{"formula": "CuAu-type InGaP2", "case": "+3% biaxial strain in the (001) plane, other dimensions held", "xc": "LAK", "energy difference ΔE with respect to the unstrained lattice [meV atom⁻¹]": 19.54, "mean biaxial stress (tension positive) [GPa]": 4.238}
{"formula": "BaMg2Sb2", "sg": "P-3m1", "xc": "PET-OMAD-S (machine-learned potential)", "elastic stiffness constant C44 [GPa]": 27.63, "ν_H": 0.238, "longitudinal wave speed c_L in a polycrystal [km/s]": 3.892, "S-wave velocity of the polycrystalline material [km/s]": 2.281, "θ_D^el [K]": 238.2}
{"formula": "A7 antimony", "case": "-2.25% biaxial strain in the (10-10) plane, other dimensions held", "xc": "PET-MAD-S 1.6 (machine-learned potential)", "energy difference ΔE with respect to the unstrained lattice [meV atom⁻¹]": 8.474, "mean biaxial stress (tension positive) [GPa]": -1.997}
{"formula": "rhombohedral CaCN2 (calcium cyanamide)", "sg": "R-3m, no. 166", "case": "-0.75% biaxial strain in the (0001) plane", "xc": "PET-MAD-S 1.6 (machine-learned potential)", "energy difference ΔE with respect to the unstrained lattice [meV atom⁻¹]": 0.493, "mean biaxial stress (tension positive) [GPa]": -0.739}
{"formula": "rhombohedral C (carbon)", "sg": "R-3m, no. 166", "case": "-3% biaxial strain in the (0001) plane", "xc": "r2SCAN+rVV10", "calculated band gap [eV]": 0.00, "experiment": "unstrained C (diamond, Fd-3m): band gap = 5.47 eV (300 K)"}
{"formula": "L12 scandium trialuminide", "xc": "DFT (r2SCAN)", "DOS within ~0.2 eV of E_F [states/eV per atom]": 0.290, "Hill-averaged shear modulus G_H [GPa]": 78.08, "modulus of elasticity (Hill average) [GPa]": 183.4, "elastic stiffness constant C11 [GPa]": 193.7, "elastic stiffness constant C12 [GPa]": 44.19, "elastic stiffness constant C44 [GPa]": 80.37, "experiment": "shear modulus = 68 GPa, Young's modulus = 166 GPa (L1_2, 298 K)"}
{"formula": "AlB2-type YB2", "sg": "P6/mmm", "case": "-0.75% biaxial strain in the (10-10) plane", "xc": "WC", "DOS within ~0.2 eV of E_F [states/eV per atom]": 0.327, "⟨v_F⟩ [10⁵ m/s]": 5.991, "energy difference ΔE with respect to the unstrained lattice [meV atom⁻¹]": 1.882, "mean biaxial stress (tension positive) [GPa]": -3.276}
{"formula": "AlB2-type zirconium diboride", "sg": "P6/mmm, no. 191", "case": "+0.5% biaxial strain in the (10-10) plane", "xc": "DFT-PBEsol", "DOS within ~0.2 eV of E_F [states/eV per atom]": 0.103, "orientationally averaged unscreened plasma frequency [eV]": 4.442, "direction-averaged ρλ [10⁻¹⁶ Ω m²]": 22.72, "energy difference ΔE with respect to the unstrained lattice [meV atom⁻¹]": 0.947, "mean biaxial stress (tension positive) [GPa]": 3.015}
{"formula": "rocksalt magnesium selenide", "case": "at 4.5 GPa", "xc": "PW91", "mean atomic volume [Å3/atom]": 19.6}
{"formula": "rhombohedral Al4C3", "sg": "R-3m", "case": "at 15 GPa", "xc": "DFT (r2SCAN)", "effective mass of electrons [m₀]": 0.34}
{"formula": "cubic ScAg2Ga", "sg": "Fm-3m, no. 225", "xc": "DFT-PBEsol", "remark": "without LO-TO splitting", "highest Γ-point phonon frequency [cm⁻¹]": 219}
{"formula": "Mg2STe", "sg": "P-4m2", "xc": "DFT-PBE", "harmonic mean of the directional hole effective masses [m₀]": 0.596}
{"formula": "B2 RuGa", "case": "-1% biaxial strain in the (110) plane", "xc": "DFT-PBEsol", "remark": "without LO-TO splitting", "highest Γ-point phonon frequency [cm⁻¹]": 241}
{"formula": "2H-zinc sulphide", "case": "+1.5% biaxial strain in the (0001) plane, other dimensions held", "xc": "DFT-PBE", "energy difference ΔE with respect to the unstrained lattice [meV atom⁻¹]": 4.455, "mean biaxial stress (tension positive) [GPa]": 2.336}
{"formula": "B2 ZrOs", "xc": "DFT (r2SCAN)", "mean atomic volume [Å3/atom]": 17.5, "experiment": "volume = 17.37 Å³/atom (diffraction)"}
{"formula": "cubic strontium fluoride", "case": "at 15 GPa", "xc": "DFT-PBEsol", "unit-cell parameter a [angstrom]": 5.478, "ρ [g/cm^3]": 5.074, "avg. NN distance r_NN [angstrom]": 2.372, "shortest F nearest-neighbour distance [angstrom]": 2.372, "maximum first-shell F–neighbour separation r_max [angstrom]": 2.372, "volume change [%]": -13.55, "experiment": "SrF2 (Fm-3m) at ambient pressure: a = 5.8 Å; SrF2 (fluorite, Fm-3m) at ambient pressure: density = 4.24 g/cm³"}